First-principles data

We ran DFT-r2SCAN on As_In[0] in As2 In1 Sr2 (Cc) (30-atom supercell, referenced to the pure elements) and found that its E_form is 0.3 eV.

When Cd_Al (next to 4 As) in ordered AlP0.25As0.75 (P-4m2) (substituted fraction x = 1/16) is calculated with mBEEF (remark: doubtful: it includes the strain energy of another functional's geometry), the substitution energy is 1.9 eV.

We ran HISS on a thin film exposing the (110) face of Mo1 Ti1 V2 (about 9 Å thick, with tantalum in place of the outermost titanium) and found that its E_vac − EF is 5.0 eV.

When Mn1 Pt1 Rh6 (Pmmm) is calculated with r2SCAN+rVV10, the mean density of states in a window of roughly ±0.4 eV centred on EF is 1.277 states/eV per atom and the highest spin magnetic moment among all atomic sites is 3.795 Bohr magnetons.

We ran MACE-MPA-0 (machine-learned potential) on the (101) surface plane of Ag1 Co1 Ti4 (P4/mmm) (11.3-Å-thick slab) and found that its surface formation energy is 1.9 J m⁻².

When N3 Sc4 Zn1 (P63/mmc) is calculated with DFT-PBEsol, the second-order elastic constant C33 is 246.4 GPa, the second-order elastic constant C44 is 33.95 GPa and the Poisson's ratio from the Hill-averaged bulk and shear moduli is 0.291.

We ran DFT-PBEsol on Zn_Pd in In1 Pd2 Rh1 Sc4 (R-3m) (substituted fraction x = 1/8) and found that its substitution energy is 0.9 eV.

When a thin film exposing the (001) face of Rh4 Sr3 Zn2 (slab thickness of about 8 Å, surface indexed in the ordered cell) is calculated with DFT-r2SCAN, the E_vac − EF is 2.8 eV.

We ran MS-PBEl on V_Sn[0] (site 1 of 2) in Hg1 Pb3 Sn2 Te6 (Pm) (24-atom simulation cell) and found that its mean density of states in a window of roughly ±0.4 eV centred on EF is 0.404 states/eV per atom.

We ran DFT-PBEsol on the (010) surface plane of Hf1 Nb2 Sn1 (P21/m) (3.6-Å-thick slab) and found that its surface formation energy is 2.1 J m⁻².

We ran DFT-PBEsol on Sb substituting for Se (site 1 of 2) in a sheet of ReSeTe (1 in 12) and found that its substitution energy is 1.5 eV.

We ran DD-RSH-CAM on B1 Br2 O3 Rb1 Zn2 (R32) and found that its computed largest eigenvalue gap in the neighborhood of the Fermi level is 7.615 eV and its computed occupied-unoccupied gap is 7.615 eV. Measurements on it find an optical gap of 5.79 eV (UV absorption edge).